DFT results

## V-Fe-Ni compound V6FeNi (space group Pm-3, #200)
r2SCAN meta-GGA results
elastic constant (C11): 396 GPa
elastic constant (C12): 100 GPa
elastic constant (C44): 87.0 GPa

## Ba(OH)Cl·4H2O (space group P-1, #2)
r2SCAN+rVV10 results
nearest neighbours (O–H): 0.97 Å
nearest neighbours (H–Cl): 2.21 Å
nearest neighbours (Ba–O): 2.74 Å

## C12H6MnN2O4 (space group C2/c)
r2SCAN+rVV10 results
bulk modulus: 21 GPa

## strontium cadmium antimonide SrCd2Sb2 (space group P-3m1, #164)
r2SCAN+rVV10 results
volume: 30.2 Å³ per atom
expt.: volume = 30.04 Å³/atom (diffraction)

## C4H18Cl6Hg3N2O2S2 (space group P-1, #2)
r2SCAN+rVV10 results
quadrupole coupling size (O): 8.42 MHz
highest NQR line (O): 2.30 MHz
field gradient Vzz (S): -12.0 ×10²¹ V/m²
field gradient's asymmetry (S): 0.96
quadrupole coupling size (S): 20.2 MHz
highest NQR line (S): 11.6 MHz

## Mg-Pd-Au compound MgPd4Au (space group Cmmm, #65)
r2SCAN meta-GGA results
elastic constant (C44): 77.6 GPa
elastic constant (C55): 75.3 GPa
elastic constant (C66): 77.2 GPa

## PbS2O3 (space group Pbca, #61)
r2SCAN+rVV10 results
nearest neighbours (S–O): 1.47 Å
nearest neighbours (S–S): 2.05 Å
nearest neighbours (Pb–O): 2.64 Å

## MnReF6 (space group R-3)
r2SCAN+U results
electrons per atom (filled shells, Mn 3d): 5.1
band centre from the valence band top (filled shells, Mn 3d): -2.41 eV
electrons per atom (filled shells, Re 5d): 4.3
band centre from the valence band top (filled shells, Re 5d): -3.33 eV
electrons per atom (filled shells, F 2p): 5.6
band centre from the valence band top (filled shells, F 2p): -5.30 eV